First-principles data

L12 Ni3Fe, under 2.5 GPa | WC | density of states within about 0.2 eV of the Fermi level: 0.701 states/eV per atom | mean Fermi velocity: 3.131 10⁵ m/s | spin polarisation near the Fermi level: -56.62 % | largest spin moment on one atom: 2.886 μB; vs lab value: Ni3Fe (Pm-3m) at ambient pressure: ordered moment = 3 μB (for Fe, ordered alloy, approximate value, neutron scattering)
InPtAgGa [F-43m] | DFT-PBEsol (remark: doubtful) | density of states within about 0.2 eV of the Fermi level: 0.280 states/eV per atom
rutile (titanium dioxide), ε_biax = -1% in the (001) plane | PET-OMat-S+D3(BJ) (machine-learned potential) | energy relative to the unstrained cell: 2.306 meV/atom | mean in-plane stress, positive in tension: -3.563 GPa
Ge2Sb2Te5 (GST) [Cm], ε_biax = +1% in the (001) plane | CHGNet 0.3.0 (machine-learned potential) | energy relative to the unstrained cell: 0.447 meV/atom | mean in-plane stress, positive in tension: 0.246 GPa
α-magnesium bismuthide | PW91 | volume: 29.1 Å³/atom
Ag3Bi2SbS6 [P-3m1] | RPBE+D3 | hole mass (harmonic mean over directions): 0.293 m_e
ScGe2SbTe5 [P3m1], ε_biax = +1.2% in the (0001) plane | rev-vdW-DF2 | volume: 29.6 Å³/atom
PdNi3Si4 [Pm] | DFT (LDA) | formation energy: -0.59 eV/atom
NbSeTe, freestanding sheet | DFT-r2SCAN | work function: 5.30 eV
Sn2Si3GeSb8 [Pm] | DFT-r2SCAN | computed band gap: 0.00 eV
NiCuAl2 [P4/mmm] | DFT-PBEsol | density of states within about 0.2 eV of the Fermi level: 0.231 states/eV per atom | mean Fermi velocity: 8.868 10⁵ m/s
Zr2NbN3 [P-6] | DFT-r2SCAN | volume: 12.5 Å³/atom
Ni2AsBi [P-6m2], +1.5% biaxial strain in (0001), no Poisson relaxation | DFT-PBEsol | mean distance to the nearest neighbour: 2.485 Å | shortest distance from As to its first shell of neighbours: 2.532 Å | longest distance from As to its first shell of neighbours: 2.532 Å
rutile tin dioxide | PET-OMAD-S (machine-learned potential) | elastic constant C44: 87.45 GPa | Poisson's ratio (Hill average): 0.343 | longitudinal speed of sound in a polycrystal: 6.250 km/s | transverse speed of sound in a polycrystal: 3.055 km/s | elastic Debye temperature: 444.0 K; vs lab value: C44 = 103 GPa (single crystal, ultrasonic pulse superposition), Poisson's ratio = 0.29 (298 K), longitudinal speed of sound = 7.062 km/s (rutile, 298 K, Hill average from single-crystal constants, ultrasonic pulse), transverse speed of sound = 3.75 km/s (polycrystal, ultrasonic), Debye temperature = 570 K
InGaO3 II, uniaxial strain ε = +1.5% along [0001] | DFT-PBEsol | lowest optical phonon at the zone centre (negative if imaginary): 81.96 cm⁻¹ | mean electronic relative permittivity: 4.577 | long-wavelength refractive index (mean over directions): 2.139
Ti2GaP3 [P-6m2] | DFT-PBE | computed band gap: 0.00 eV